{"formula": "rhombohedral La₈As₄PSe₃", "sg": "R3̄m", "case": "substitutional yttrium on the lanthanum site (next to 3 As and 3 Se), 1 in 16", "xc": "mBEEF", "remark": "doubtful: it includes the strain energy of another functional's geometry", "ΔE_sub [eV]": 0.3}
{"formula": "monoclinic ZnMgLi₂Na₂Te₄", "sg": "Cm", "xc": "hybrid DFT (HSE06)", "theoretical band gap [eV]": 2.0}
{"formula": "PdFeOTe", "sg": "P4/nmm", "xc": "DFT (r2SCAN)", "DOS near E_F (about ±0.2 eV) [states/eV per atom]": 0.582, "DOS spin polarization near E_F [%]": -20.34, "maximum site-projected spin moment [μ_B]": 3.475}
{"formula": "hexagonal MnO", "sg": "P6̄2m", "xc": "PET-OMat-S (machine-learned potential)", "V/N [Å3/atom]": 13, "expt.": "MnO (Fm-3m): volume 10.98 Å³/atom (diffraction)"}
{"formula": "(110) tetragonal CrV₂Ti surface", "sg": "P4/mmm", "case": "8.3 Å film", "xc": "hybrid DFT (HSE06)", "theoretical band gap [eV]": 0.0}
{"formula": "(100) tetragonal NiCaSi₃ surface", "sg": "I4mm", "case": "6.1 Å film", "xc": "hybrid DFT (HSE06)", "remark": "doubtful: it includes the strain energy of another functional's geometry", "surface energy σ [J m-2]": 1.1}
{"formula": "triclinic Al₄In₂PSb₅", "sg": "P1", "case": "neutral antimony monovacancy (site 1 of 5), 24-atom cell, from the pure elements", "xc": "hybrid DFT (HSE06)", "remark": "doubtful: it includes the strain energy of another functional's geometry", "formation energy [eV]": 3.4}
{"formula": "(112̄0) trigonal BiSnIn₂Au surface", "sg": "P3m1", "case": "4.5 Å film", "xc": "hybrid DFT (HSE06)", "theoretical band gap [eV]": 0.0}